Calculated properties

Crystal & Space group & System & observed & Theory & Remark & Result \\
\hline
AgPt2 (0001) surface & P-3m1 & 14.0 Å thin film & - & DFT (PBEsol) & - & surface formation energy 1.4 J m⁻² \\
U4B3C5 & Pmm2 & Sc substituting for U (site 1 of 4), 25% Sc & - & SOGGA11 & - & mean density of states in a window of roughly ±0.4 eV centred on E_F 0.826 states/eV per atom \\
CaMg6O8V & P4/mmm & neutral missing O atom (Va_{O}) (next to 5 Mg and 1 V), supercell size: 32 atoms & - & r2SCAN+D3(BJ)-ATM & - & total magnetic moment per cell 6 μ_B; maximum atom-resolved spin moment 2.361 μ_B \\
F2O3Sr4 (001) surface & C2/m & 15.3 Å thin film & - & EV93 & - & ionization potential 4.1 eV \\
AgCu8Pt3 & - & (001)-oriented film, ~13 Å thick ({111} of the parent cubic lattice) & - & DFT (PBEsol) & doubtful & mean density of states in a window of roughly ±0.2 eV centred on E_F 0.373 states/eV per atom \\
orthorhombic Bi2O5Si & Cmc21 & - & - & DFT (PBEsol) & - & volume per atom 14 Å³/atom \\
FeTi2Si2 & C2/m & (010) surface, 5.6 Å film & - & DFT (r2SCAN) & - & theoretical band gap 0.0 eV \\
LaO2TeY & I4mm & As dopant on a Te site (AsTe), 1 of 5 replaced & - & PBEsol+SOC & - & total magnetic moment per cell 0.914 μ_B; largest orbital moment magnitude on any atom 0.028 μ_B \\
Hf2NTaTi & P4/mmm & neutral antisite Ti on the Ta sublattice (TiTa), supercell size: 30 atoms & - & DFT (PBEsol) & - & mean density of states in a window of roughly ±0.4 eV centred on E_F 0.789 states/eV per atom \\
Cr3Co & Pm-3n & - & - & DFT (PBEsol) & - & magnetic moment 0.3 μ_B/atom \\
FeMoRh14 & P4/mmm & neutral antisite Fe on the Rh sublattice (FeRh) (site 4 of 5), 32-atom host supercell, chemical potentials taken from the elemental phases & - & PET-OMat-S (machine-learned potential) & - & formation energy E_f 0.2 eV \\
Ta2Mn3Si & P63/mmc & (10-10) surface, 4.2 Å film & - & DFT (r2SCAN) & - & magnetic moment 1.5 μ_B/atom \\
BaLa2MnS5 & I4/mcm & - & ordered moment 4.21 μB (for Mn, 7 K, powder neutron diffraction) & optB88-vdW & not the ground state & maximum atom-resolved spin moment 3.914 μ_B \\
Br3RbV & P63/mmc & - & - & DFT (PBEsol) & - & magnetic moment 0.6 μ_B/atom \\
FeMnNi4Pd2 & Pmm2 & neutral antisite Pd on the Fe sublattice (PdFe), supercell size: 32 atoms & - & DFT (PBEsol) & - & mean density of states in a window of roughly ±0.4 eV centred on E_F 1.037 states/eV per atom; spin polarisation of the electronic states near the Fermi level -18.63 %; total magnetic moment per cell 34.8 μ_B; maximum atom-resolved spin moment 3.362 μ_B \\
hexagonal SnTi3 (10-11) surface & - & 10.3 Å thin film & - & DFT (PBEsol) & - & work function 3.5 eV \\
Fe2O7P2 & C2/m & - & - & DFT (r2SCAN) & - & maximum atom-resolved spin moment 3.588 μ_B \\
Co2Cu2Ni3 & I4mm & - & - & PET-OMat-S (machine-learned potential) & - & volume per atom 11 Å³/atom \\
La8IrPt5 & I-4 & neutral Pt-on-La antisite (next to 3 Pt), 28-atom cell, from the pure elements & - & DFT (r2SCAN) & - & formation energy E_f 0.9 eV \\
Ru12W & Im-3 & Mn dopant on a Ru site (MnRu), 1 of 24 replaced & - & DFT (r2SCAN) & - & lattice parameter along the a axis 7.173 Å; average distance from the dopant site to its 11 nearest neighbors 2.688 Å; change in average atomic volume -0.041 % \\
Mn2S6Ta & C2/m & - & - & v2-sregTM & - & mean density of states in a window of roughly ±0.2 eV centred on E_F 0.394 states/eV per atom; spin polarisation of the electronic states near the Fermi level -80.35 %; maximum atom-resolved spin moment 2.628 μ_B \\
SnSi5 & P1 & neutral Si vacancy (site 1 of 10), 36-atom cell & - & hybrid DFT (HSE06) & - & theoretical energy of the lowest unoccupied state relative to the highest occupied state 0.000 eV \\
AgBaZn2 (11-20) surface & R3m & 6.7 Å thin film & - & DFT (r2SCAN) & - & mean density of states in a window of roughly ±0.2 eV centred on E_F 0.449 states/eV per atom \\
MoN3W2 & C2 & - & - & DFT (PBEsol) & - & mean density of states in a window of roughly ±0.4 eV centred on E_F 0.530 states/eV per atom \\
Fe2Ir5Rh5 & P-1 & neutral missing Ir atom (VIr) (next to 3 Fe, 3 Ir and 6 Rh), supercell size: 36 atoms & - & DFT (r2SCAN) & not the ground state & mean density of states in a window of roughly ±0.4 eV centred on E_F 1.004 states/eV per atom; spin polarisation of the electronic states near the Fermi level 3.54 %; total magnetic moment per cell 20.4 μ_B; maximum atom-resolved spin moment 3.210 μ_B \\
Ca4NSn2 (001) surface & I41/amd & 21.5 Å thin film & - & DFT (LDA) & doubtful: it includes the strain energy of another functional's geometry & surface formation energy 0.7 J m⁻² \\
Al2Mg2Se5 & P-3m1 & Zn dopant on an Al site (ZnAl), 1 of 8 replaced & - & PBEsol+D3 & doubtful: the moment doesn't fit the electron count, so bands are partly filled on this k-mesh & total magnetic moment per cell 0.557 μ_B; maximum atom-resolved spin moment 0.066 μ_B \\
MnSiTa4 (101) surface & P4/mcc & 3.9 Å thin film & - & DFT (PBEsol) & - & surface formation energy 2.7 J m⁻² \\
Hf2Pt2Se10Zr & Cm & - & - & r2SCAN+D3(BJ) & - & electron effective mass m* 0.58 mₑ \\
RhInBi & F-43m & (110) surface, 16.0 Å film & - & r2SCAN+SOC & - & surface formation energy 0.7 J m⁻² \\
CoPdSi & P4/nmm & neutral missing Pd atom (VPd), supercell size: 24 atoms & - & DFT (r2SCAN) & - & mean density of states in a window of roughly ±0.4 eV centred on E_F 0.831 states/eV per atom \\
Mg5Se4Te & I-4m2 & (100) surface, 4.3 Å film & - & rVV10 & - & theoretical minimum direct band gap 2.202 eV \\